Crystal; Symmetry; Case; Functional; Result; measured
ZrSi3O8; Cmmm; -; DFT-PBEsol; "G_VRH 152.1 GPa; aggregate Young's modulus Y (VRH) 381.8 GPa; ν_VRH 0.255; longitudinal sound velocity vl (polycrystalline) 9.976 km s⁻¹; isotropic aggregate VS 5.722 km s⁻¹"; -
monoclinic WFeB₈; C2/m; -; PET-OMat-S (machine-learned potential); "G_VRH 189.5 GPa; aggregate Young's modulus Y (VRH) 458.8 GPa; ν_VRH 0.211; longitudinal sound velocity vl (polycrystalline) 8.730 km s⁻¹; isotropic aggregate VS 5.286 km s⁻¹; Debye characteristic temperature from elastic data 870.2 K"; -
monoclinic Zn₂SeTe; Pm; -; PET-OMat-S+D3(BJ) (machine-learned potential); "G_VRH 24.39 GPa; aggregate Young's modulus Y (VRH) 63.65 GPa; ν_VRH 0.305; longitudinal sound velocity vl (polycrystalline) 3.966 km s⁻¹; isotropic aggregate VS 2.100 km s⁻¹; Debye characteristic temperature from elastic data 238.0 K"; -
trigonal Sc₂InGaO₆; P3̄m1; -; SevenNet-l3i5 (machine-learned potential); "G_VRH 42.26 GPa; aggregate Young's modulus Y (VRH) 116.1 GPa; C11 223.7 GPa; C12 181.2 GPa; C13 82.56 GPa; C33 247.5 GPa"; -
trigonal CdHgS₂; P3m1; in the CdHgSe₂ lattice; PET-OMat-S+D3(BJ) (machine-learned potential); "G_VRH 17.12 GPa; aggregate Young's modulus Y (VRH) 42.82 GPa; C11 53.16 GPa; C12 20.25 GPa; C13 12.78 GPa; C33 59.66 GPa"; -
Li2Ca2SbAs; Pmm2; -; PET-MAD-S 1.6 (machine-learned potential); "G_VRH 25.84 GPa; aggregate Young's modulus Y (VRH) 63.83 GPa; ν_VRH 0.235; longitudinal sound velocity vl (polycrystalline) 4.665 km s⁻¹; isotropic aggregate VS 2.745 km s⁻¹; Debye characteristic temperature from elastic data 316.4 K"; -
trigonal Mg₃Sb₂; P3̄m1; in the Mg₃Bi₂ lattice; PBEsol+SOC; "G_VRH 10.19 GPa; aggregate Young's modulus Y (VRH) 27.64 GPa; C11 56.91 GPa; C12 28.82 GPa; C13 14.46 GPa; C33 60.65 GPa"; unstrained Mg3Sb2 (P-3m1): shear modulus = 15.7 GPa (resonant ultrasound spectroscopy), Young's modulus = 41 GPa (approximate value)
cubic perovskite BaPbO₃; -; -; SevenNet-l3i5 (machine-learned potential); "G_VRH 60.23 GPa; aggregate Young's modulus Y (VRH) 151.2 GPa; C11 198.4 GPa; C12 55.04 GPa; C44 53.60 GPa; ν_VRH 0.255"; -
RuPtPd2Si4; Pm; -; PET-OMat-S (machine-learned potential); "G_VRH 59.43 GPa; aggregate Young's modulus Y (VRH) 158.5 GPa; ν_VRH 0.334; longitudinal sound velocity vl (polycrystalline) 5.228 km s⁻¹; isotropic aggregate VS 2.611 km s⁻¹; Debye characteristic temperature from elastic data 355.2 K"; -
trigonal Al₃NPAs; P3m1; -; DFT (LDA); "G_VRH 43.28 GPa; aggregate Young's modulus Y (VRH) 112.9 GPa; C11 145.9 GPa; C12 69.43 GPa; C13 55.37 GPa; C33 223.4 GPa"; -
β-Sn₃N₄; P6₃/m; -; PET-OMat-S (machine-learned potential); "G_VRH 28.42 GPa; aggregate Young's modulus Y (VRH) 78.48 GPa; C11 146.9 GPa; C12 100.4 GPa; C13 64.48 GPa; C33 240.4 GPa"; Sn3N4 (γ, spinel, Fd-3m): shear modulus = 64 GPa (nanoindentation)
trigonal Al₃PAs₂; P3m1; -; GFN1-xTB (tight binding); "G_VRH 31.06 GPa; aggregate Young's modulus Y (VRH) 80.93 GPa; C11 117.8 GPa; C12 47.95 GPa; C13 39.48 GPa; C33 125.9 GPa"; -
RbSn2AsBr2; P-6m2; on the lattice of RbPb2AsBr2; PET-OMat-S (machine-learned potential); "G_VRH 9.05 GPa; aggregate Young's modulus Y (VRH) 23.76 GPa; C11 30.08 GPa; C12 16.12 GPa; C13 13.28 GPa; C33 46.72 GPa"; -
B1 HfC; -; -; PET-OMAD-S (machine-learned potential); "G_VRH 160.0 GPa; aggregate Young's modulus Y (VRH) 388.8 GPa; C11 513.5 GPa; C12 84.03 GPa; C44 131.2 GPa"; shear modulus = 179 GPa (rock salt), Young's modulus = 424 GPa (rock salt), C11 = 500 GPa (B1 NaCl, 298 K), C12 = 114 GPa (B1 NaCl, 298 K), C44 = 180 GPa (B1 NaCl, 298 K)
cubic LiTaRu₂; Fm3̄m; in the LiWRu₂ lattice; MACE-MPA-0 (machine-learned potential); "G_VRH 88.06 GPa; aggregate Young's modulus Y (VRH) 232.9 GPa; C11 350.3 GPa; C12 152.1 GPa; C44 81.38 GPa; ν_VRH 0.322"; -
GeHf2N4; R3m; -; SevenNet-0 (machine-learned potential); "G_VRH 39.66 GPa; aggregate Young's modulus Y (VRH) 111.5 GPa; C11 295.3 GPa; C12 157.8 GPa; C13 141.6 GPa; C33 294.1 GPa"; -
rhombohedral PdCo₃Si₄; R3; -; GFN1-xTB (tight binding); "G_VRH 54.81 GPa; aggregate Young's modulus Y (VRH) 147.8 GPa; C11 243.1 GPa; C12 135.8 GPa; C13 126.1 GPa; C33 210.4 GPa"; -
LiSbS3; R3c; -; PET-MAD-S 1.6 (machine-learned potential); "G_VRH 27.18 GPa; aggregate Young's modulus Y (VRH) 69.18 GPa; C11 81.02 GPa; C12 27.97 GPa; C13 36.71 GPa; C33 95.09 GPa"; -
3C-SiC; F4̄3m; -; DFT-PBEsol; "G_VRH 187.8 GPa; aggregate Young's modulus Y (VRH) 439.1 GPa; C11 390.2 GPa; C12 136.7 GPa; C44 244.4 GPa"; shear modulus = 192 GPa (zinc blende (3C, beta), quoted earlier experiment), Young's modulus = 410 GPa (β, whisker), C11 = 399 GPa (3C, Brillouin spectroscopy), C12 = 142 GPa (cubic), C44 = 251 GPa (3C, Brillouin spectroscopy)
orthorhombic HfZr₂SiO₈; Pmmm; -; MACE-MPA-0 (machine-learned potential); "G_VRH 64.55 GPa; aggregate Young's modulus Y (VRH) 175.6 GPa; ν_VRH 0.360; longitudinal sound velocity vl (polycrystalline) 7.016 km s⁻¹; isotropic aggregate VS 3.280 km s⁻¹; Debye characteristic temperature from elastic data 481.3 K"; -
tetragonal NaNbO₂S; P4/mmm; -; PET-OMat-S (machine-learned potential); "G_VRH 74.42 GPa; aggregate Young's modulus Y (VRH) 187.3 GPa; C11 359.7 GPa; C12 64.21 GPa; C13 33.81 GPa; C33 220.5 GPa"; -
monoclinic HfTa₅C₆; C2/m; -; SevenNet-0 (machine-learned potential); "G_VRH 128.6 GPa; aggregate Young's modulus Y (VRH) 338.5 GPa"; -
rhombohedral Li₂PBiO₆; R3; -; PET-OMAD-S+D3(BJ) (machine-learned potential); "G_VRH 43.96 GPa; aggregate Young's modulus Y (VRH) 112.3 GPa; C11 256.1 GPa; C12 103.3 GPa; C13 11.69 GPa; C33 105.1 GPa"; -
rhombohedral Co₃PdNi₃; R3; -; PET-OMat-S (machine-learned potential); "G_VRH 82.85 GPa; aggregate Young's modulus Y (VRH) 214.3 GPa; C11 314.5 GPa; C12 120.4 GPa; C13 87.91 GPa; C33 333.3 GPa"; -
cubic LaZn; Pm3̄m; in the YZn lattice; PET-OMat-S (machine-learned potential); "G_VRH 21.66 GPa; aggregate Young's modulus Y (VRH) 59.64 GPa; C11 87.27 GPa; C12 77.06 GPa; C44 50.34 GPa; ν_VRH 0.377"; -
Heusler Ru₂FeSn; -; -; PET-OMat-S (machine-learned potential); "G_VRH 83.86 GPa; aggregate Young's modulus Y (VRH) 220.6 GPa; C11 282.6 GPa; C12 157.3 GPa; C44 102.0 GPa; ν_VRH 0.315"; -
monoclinic NbW₂PdSi₅; Cm; -; PET-OMat-S (machine-learned potential); "G_VRH 73.77 GPa; aggregate Young's modulus Y (VRH) 195.3 GPa; ν_VRH 0.323; longitudinal sound velocity vl (polycrystalline) 5.602 km s⁻¹; isotropic aggregate VS 2.862 km s⁻¹; Debye characteristic temperature from elastic data 391.5 K"; -
tetragonal Ba₂ZrSnO₆; P4/mmm; -; MACE-MPA-0 (machine-learned potential); "G_VRH 82.97 GPa; aggregate Young's modulus Y (VRH) 207.5 GPa; ν_VRH 0.250; longitudinal sound velocity vl (polycrystalline) 6.234 km s⁻¹; isotropic aggregate VS 3.598 km s⁻¹; Debye characteristic temperature from elastic data 481.8 K"; -
cubic ScN; Fm3̄m; in the InN lattice; PET-OMat-S (machine-learned potential); "G_VRH 100.1 GPa; aggregate Young's modulus Y (VRH) 231.2 GPa; C11 187.8 GPa; C12 73.72 GPa; C44 145.8 GPa; ν_VRH 0.155"; -
bcc V; -; -; CHGNet 0.3.0 (machine-learned potential); "G_VRH 47.02 GPa; aggregate Young's modulus Y (VRH) 128.6 GPa; C11 231.6 GPa; C12 126.0 GPa; C44 43.52 GPa; ν_VRH 0.367"; shear modulus = 47 GPa (bcc), Young's modulus = 127.6 GPa (isotropic mean value), C11 = 229 GPa (single crystal, 300 K), C12 = 119 GPa (single crystal, 300 K), C44 = 43.76 GPa (single crystal, 300 K, adiabatic), Poisson's ratio = 0.365 (isotropic mean value)
orthorhombic In₃AlSb₃As; Pmmm; -; PET-MAD-S 1.6 (machine-learned potential); "G_VRH 26.86 GPa; aggregate Young's modulus Y (VRH) 69.46 GPa"; -
monoclinic InScN₂; Cm; in the InGaN₂ lattice; DFT-PBEsol; "G_VRH 29.57 GPa; aggregate Young's modulus Y (VRH) 84.66 GPa"; -